Simulation summary

Calculations on Mg5RhZn in P4/mmm with HSE06 yield a wavenumber of the lowest-lying optical phonon at the Brillouin zone centre (negative if imaginary) of 96.13 cm-1. Calculations on KAuCl4 in P21/c (+2.4% uniaxial strain along [010]) with r²SCAN yield an electron effective mass m* of 0.96 mₑ. Experimentally, unstrained NiMnSb (F-43m) has an ordered moment of 3.79 μB (for Mn, 15 K, polarized neutron scattering). With WC, we obtain for half-Heusler NiMnSb ((001)-plane biaxial strain: +1.5%) a D(E) averaged from about 0.2 eV below to about 0.2 eV above E_F of 0.248 states/eV per atom, an average electron speed at the Fermi level of 8.043 10⁵ m/s, a spin polarisation near the Fermi level of 95.84 % and a largest single-site spin moment (m_max) of 3.592 μB. With GFN1-xTB (tight binding), we obtain for Sn6SiGe3 in Imm2 (at 0.5 GPa) a V/N of 29.0 A^3/atom. With PBEsol+DMFT, we obtain for V3Al in P63/mmc a largest paramagnetic-state d-shell local moment at long times of 0.439 μB, a largest instantaneous d-shell moment m_inst of 1.932 μB and a quasiparticle mass enhancement 1/Z of 1.442. With r²SCAN, we obtain for CdHg3Zn4S8 in P3m1 a bulk modulus B of 66 GPa. With PBEsol, we obtain for LaKSeTe in R3m an E_form of -1.61 eV per atom. With r²SCAN, we obtain for CaCuAs in I41md a D(E) averaged from about 0.2 eV below to about 0.2 eV above E_F of 0.232 states/eV per atom. With mTASK, we obtain for CoAg2Cu2 in I4/mmm (+2% equibiaxial strain in (001), other strain components zero) a D(E) averaged from about 0.2 eV below to about 0.2 eV above E_F of 0.370 states/eV per atom, a spin polarisation near the Fermi level of -32.27 % and a largest single-site spin moment (m_max) of 2.038 μB. With HLE16, we obtain for GaBr2I in C2/m an electron effective mass m* of 3.10 mₑ. Calculations on Ga4NP2As in P3m1 with GFN1-xTB (tight binding) yield a V/N of 20.5 A^3/atom. In the lab, S (C2/c) shows a volume of 24.55 Å³/atom (163 K, diffraction). With r2SCAN+D3(BJ), we obtain for S in C2/c a V/N of 24.5 A^3/atom. Calculations on Be2Zn5S7 in R3m with r²SCAN yield a directionally averaged hole effective mass (harmonic mean) of 0.564 mₑ. With PBE0, we obtain for C6HCl2N3O6 in C2 a computed electronic band gap of 4.67 eV. When CoPt3 (Pm-3m) is measured, the ordered moment is 1.64 μB (for Co, polarized neutron diffraction). Calculations on CoPt3 in C2/m (parallel magnetic moments) with MS0 yield a D(E) averaged from about 0.4 eV below to about 0.4 eV above E_F of 0.844 states/eV per atom, a spin polarisation near the Fermi level of -7.54 % and a largest single-site spin moment (m_max) of 2.242 μB. With MS0, we obtain for Ti4Si2SnPb in P2/m an E_form of -0.24 eV per atom.